DFT results

In experiments on unstrained CaS (Fm-3m), the smallest direct gap is 5.3 eV. Within GW (G0W0@PBE), rock-salt calcium sulfide (uniaxial [001] strain of +1.2%) is found to have a computed Eg (direct) of 4.963 eV.
antifluorite potassium telluride (at 4.5 GPa) was studied in HSE06@PBE, where its computed Eg (direct) equals 3.666 eV.
ScGaN2 (P3m1) was studied in DFT-PBE, where its computed Eg (direct) equals 2.352 eV.
Experimentally, unstrained LiZnN (F-43m) has a band gap of 1.98 eV (photoacoustic spectroscopy). LiZnN (F-43m) (+1.5% biaxial strain in the (111) plane) was studied in PBE0@PBE, where its computed Eg (direct) equals 2.367 eV.
LiMgAs (F-43m) (at 10 GPa) was studied in HSE03, where its computed Eg (direct) equals 3.246 eV.
Within HSE06@PBE, anti-La2O3-type Mg3Sb2 (at 1 GPa) is found to have a computed Eg (direct) of 1.753 eV.
As measured, Ga2AlN3 (alloy, P63mc) has a band gap of 4.09 eV (film, photoluminescence peak). Ga2AlN3 (P-3m1) was studied in GW (G0W0@PBE), where its computed Eg (direct) equals 3.754 eV.
Experimentally, ZnSe (F-43m) at ambient pressure has a band gap of 2.67 eV (300 K, direct). ZnSe (zinc selenide) (at 2 GPa) was studied in GW (G0W0@PBE), where its computed Eg (direct) equals 2.531 eV.
Within GW (G0W0@PBE), CaBe2P2 (P-3m1) (at the lattice parameters of CaBe2As2) is found to have a computed Eg (direct) of 2.753 eV.
ordered Sc0.5In0.5N (P4/mmm) was studied in PBE0, where its computed Eg (direct) equals 2.816 eV.
RbYS2 (R-3m) (-2% equibiaxial strain in (0001)) was studied in mBJ, where its computed Eg (direct) equals 3.772 eV.
Within DFT-PBEsol, ordered ZnS0.5Se0.5 (P-4m2) (+4.5% (001) biaxial strain, out-of-plane dimension fixed) is found to have a computed Eg (direct) of 1.185 eV.
In the lab, In0.5Ga0.5P (alloy, F-43m) shows a band gap of 1.9 eV (298 K, direct, random alloy (disordered Ga/In)). ordered In0.5Ga0.5P (P3m1) was studied in PW91, where its computed Eg (direct) equals 0.472 eV.
In experiments on CsCdCl3 (P63/mmc) at ambient pressure, the optical gap is 4.75 eV (optical absorption). cubic cesium cadmium chloride (at 1 GPa) was studied in WC, where its computed Eg (direct) equals 2.225 eV.
ordered Ga0.5Al0.5N (P3m1) (+1% equibiaxial strain in (11-20)) was studied in HSE06@PBE, where its computed Eg (direct) equals 3.991 eV.
Measurements on unstrained SiC (3C, F-43m) find a smallest direct gap of 6.0 eV (298 K). Within GW (G0W0@PBE), 2H-silicon carbide (P6_3mc) (+1% equibiaxial strain in (10-10)) is found to have a computed Eg (direct) of 4.944 eV.
Within DFT-HSE06, Rb2PtC2 (P-3m1) is found to have a computed Eg (direct) of 1.746 eV.
Measurements on unstrained MgO (Fm-3m) find a band gap of 7.7 eV (approximate). Within GW (G0W0@PBE), MgO (Fm-3m) (+3% shear strain between [110] and [001]) is found to have a computed Eg (direct) of 7.036 eV.
Within DFT (LDA), PbMg2N2 (P-3m1) (on the lattice of CaMg2N2) (remark: doubtful: the gap is so narrow that the bands may be crossed or inverted) is found to have a computed Eg (direct) of 0.286 eV.
Within GW (G0W0@PBE), ordered Ge0.25Si0.75 (P-4m2) is found to have a computed Eg (direct) of 1.139 eV.
Within HSE06@PBE, CdHgZnTe3 (P3m1) (at the lattice parameters of MgHgZnTe3) is found to have a computed Eg (direct) of 0.975 eV.
Within HSE06@PBE, vacancy-ordered double perovskite Rb2SnBr6 (Fm-3m) is found to have a computed Eg (direct) of 2.211 eV.
Experimentally, SrCl2 (Fm-3m) at ambient pressure has a band gap of 7.5 eV. fluorite-type strontium chloride (Fm-3m) (at 1 GPa) was studied in GW (G0W0@LDA), where its computed Eg (direct) equals 8.134 eV.
Experimentally, B (amorphous) has a smallest direct gap of 2.08 eV (298 K, onset of direct absorption, tentative assignment, 0.37 um film, optical absorption). alpha-B (R-3m) (at 7.5 GPa) was studied in DFT-PBEsol, where its computed Eg (direct) equals 1.506 eV.
ordered Hg0.5Zn0.5Se (P3m1) (at the lattice parameters of HgZnS2) was studied in PW91, where its computed Eg (direct) equals 0.181 eV.
When KF (Fm-3m) at ambient pressure is measured, the band gap is 10.9 eV. Within PBE0, rock-salt potassium fluoride (at 3 GPa) is found to have a computed Eg (direct) of 9.584 eV.
Experiment gives TiO2 (anatase, I41/amd) at ambient pressure a smallest direct gap of 3.5 eV. Within HSEsol, anatase titanium dioxide (at 4.5 GPa) is found to have a computed Eg (direct) of 3.890 eV.
As measured, CsCl (Pm-3m) at ambient pressure has a band gap of 8.3 eV. α-cesium chloride (at 6 GPa) was studied in DFT-HSE06, where its computed Eg (direct) equals 6.210 eV.
Al3PSb2 (I-4m2) was studied in DFT-PBE, where its computed Eg (direct) equals 0.836 eV.
Experimentally, unstrained Mg2Si (antifluorite, Fm-3m) has a smallest direct gap of 2.27 eV (E0 transition at k = 0, tentative assignment, electroreflectance). antifluorite magnesium silicide (uniaxial [001] strain of +1.5%) was studied in HSE03, where its computed Eg (direct) equals 2.330 eV.
In experiments on GaP (F-43m), the smallest direct gap is 2.78 eV (298 K, at zone centre). GaP (gallium phosphide) was studied in DFT-HSE06, where its computed Eg (direct) equals 2.716 eV.
Ge (germanium) (at 2 GPa) was studied in DFT (LDA) (remark: doubtful: the gap is so narrow that the bands may be crossed or inverted), where its computed Eg (direct) equals 0.054 eV.